ferrous oxide (FeO) (No. 119); r²SCAN+U; formation enthalpy: -1.4 eV per atom [experiment: FeO (Fm-3m): formation enthalpy -272 kJ/mol (powder, tabulated thermochemical value)]
CsNaTiO3 (Cmcm); r2SCAN meta-GGA; formation enthalpy: -2.6 eV per atom
NaRhAs (No. 14); GGA-PBEsol; formation enthalpy: -0.5 eV per atom
Cs2ReI6 (No. 225); GGA-PBE; formation enthalpy: -0.7 eV per atom
KSrFeIrO6 (No. 82); r²SCAN+U; formation enthalpy: -1.8 eV per atom
YIn2N3 (No. 36); r2SCAN meta-GGA; formation enthalpy: -0.6 eV per atom
K2Pt3Sb (No. 2); r²SCAN+rVV10; formation enthalpy: -0.4 eV per atom
RaFe2Se4 (I4/m); r²SCAN+rVV10; formation enthalpy: -1.0 eV per atom
Mn2Fe5Al (No. 123); r2SCAN meta-GGA; formation enthalpy: -0.1 eV per atom
Th3Pt3Bi4 (I-43d); r2SCAN meta-GGA; formation enthalpy: -1.0 eV per atom
La2NiCoO6 (No. 148); HSE06 hybrid DFT; formation enthalpy: -2.4 eV per atom
AgBiFe2O5 (P4/mmm); r²SCAN+rVV10; formation enthalpy: -1.3 eV per atom
K2LiFeO4 (No. 5); r2SCAN meta-GGA; formation enthalpy: -1.7 eV per atom
FeMoO4Cl (P4/nmm); r²SCAN+U; formation enthalpy: -1.7 eV per atom
Sr2TiReO6 (No. 125); r2SCAN meta-GGA; formation enthalpy: -2.9 eV per atom
Ca4ZrO6 (No. 12); r²SCAN+rVV10; formation enthalpy: -3.4 eV per atom
Ca3Fe7O13 (No. 8); r²SCAN+U; formation enthalpy: -2.0 eV per atom
Ca3AsI3 (No. 214); r²SCAN+rVV10; formation enthalpy: -1.8 eV per atom
Au2InSn3 (No. 224); r2SCAN meta-GGA; formation enthalpy: -0.1 eV per atom
Lu7Pt3 (No. 186); r2SCAN meta-GGA; formation enthalpy: -0.9 eV per atom
Rb7I5 (R3m); rev-vdW-DF2; formation enthalpy: -1.2 eV per atom
CsCl-type caesium iodide; GGA-PBEsol; formation enthalpy: -1.5 eV per atom [experiment: formation enthalpy -336.7 kJ/mol (B2, 298 K)]
ReNF3 (I-4); r²SCAN+rVV10; formation enthalpy: -1.7 eV per atom
Sr3Fe2O5Br2 (No. 139); r²SCAN+U; formation enthalpy: -2.4 eV per atom
KTaS3 (No. 62); r²SCAN+rVV10; formation enthalpy: -1.3 eV per atom
cesium dititanate (Cs2Ti2O5) (No. 215); r2SCAN meta-GGA; formation enthalpy: -2.8 eV per atom
Ba2ZnSi3 (No. 69); r2SCAN meta-GGA; formation enthalpy: -0.5 eV per atom
Gd4N2Se2S (No. 12); r²SCAN+rVV10; formation enthalpy: -2.1 eV per atom
Ba2AlS3Cl (P21/m); GGA-PBE; formation enthalpy: -1.9 eV per atom
ordered ZrI0.5Br1.5 (No. 11); r²SCAN+rVV10; formation enthalpy: -1.4 eV per atom
Li2Co3FeO8 (No. 166); r2SCAN meta-GGA; formation enthalpy: -1.6 eV per atom
Ti2Zn (R3m); r²SCAN+D4; formation enthalpy: 0.0 eV per atom